DFT results

a GaAl3N4(0 1 0) slab (Cm) (4.7 Å film) was studied in PBEsol, where its calculated E_g equals 1.83 eV. Experiment gives GaAl3N4 (alloy, P63mc) a band gap of 5.2 eV (film, doped, 295 K, photoluminescence).
Within RPBE, an OsPtO4(0 1 0) slab (Cmmm) (12.9 Å film) is found to have a surface energy per unit area of 0.72 J/m².
Within HSE06@PBE, WMoSe4 (Pmmn) is found to have a calculated largest energy gap near the Fermi level of 1.349 eV and a calculated gap between the highest occupied and lowest unoccupied levels of 1.349 eV. In experiments on Mo0.5W0.5Se2 (monolayer, P63/mmc), the optical gap is 1.65 eV (monolayer, 12 K, photoluminescence).
Within PBEsol, a neutral B-site vacancy in MgB2TiO6 (R-3) (40-atom cell, from the pure elements) is found to have an E_f of 10.53 eV.
A neutral As-on-Al antisite defect (next to 4 P) in Ga2Al3P3As2 (Cm) (30-atom cell, from the pure elements) was studied in PBE+D3(BJ) (remark: doubtful: it includes the strain energy of another functional's geometry), where its E_f equals 2.57 eV.
Within PBE, a MgLa2TiO6(11-20) slab (R-3) (11.1 Å film) is found to have an ionisation energy of 6.00 eV.
a HfO2(0 1 0) slab (P2_12_12) (5.1 Å film) was studied in HSE06@PBE, where its calculated direct gap E_g,dir equals 3.550 eV. When bulk HfO2 (monoclinic, P21/c) is measured, the smallest direct gap is 5.61 eV (powder, 300 K, diffuse reflectance).
Within SevenNet-l3i5 (machine-learned potential), Zn6AlGa3O12 (Pm) is found to have an isotropic shear modulus μ (Hill approximation) of 45.52 GPa, a VRH-averaged elastic modulus E of 124.7 GPa, a maximum zone-centre phonon frequency ω_max of the modelled cell of 687.4 cm^-1 and a mixing energy relative to Zn3Ga2O6 and Zn3Al2O6 in the R3m structure of 13.88 meV/atom.